DFT results

crystal  symmetry  case  method  result  expt.
yttrium orthovanadate  I4₁/amd, tetragonal  -  HLE17  calculated band gap 3.0 eV  band gap = 3.8 eV
ordered PbSe₀.₂₅Te₀.₇₅  P4/mmm, tetragonal  +1.5% biaxial strain in the (110) plane  LC-ωPBE  calculated band gap 4.7 eV  -
scandium oxyorthosilicate  I4₁/amd, tetragonal  -  HISS+SOC  calculated band gap 5.5 eV  -
NbV2C  Cmcm  -  optB88-vdW  density of states within about 0.2 eV of the Fermi level 0.527 states/eV per atom  -
gallane  Immm, orthorhombic  -  HSE12s  calculated band gap 0.0 eV  -
scandium vanadate  C2/m, monoclinic  -  M05-2X  calculated smallest direct gap 7.367 eV  ScVO4 (I41/amd): optical gap = 3.49 eV (77 K, lowest band of the luminescence excitation spectrum)
Mg6ZnGa  Pm-3  -  DFT (r2SCAN)  density 2.904 g/cm³; mean distance to the nearest neighbour 2.792 Å; lattice constant a 5.436 Å; mean distance from the Ga site to its 12 nearest neighbours 3.041 Å  -
GaAlNP  P3m1  -  DFT (r2SCAN)  volume 16 Å³ per atom  -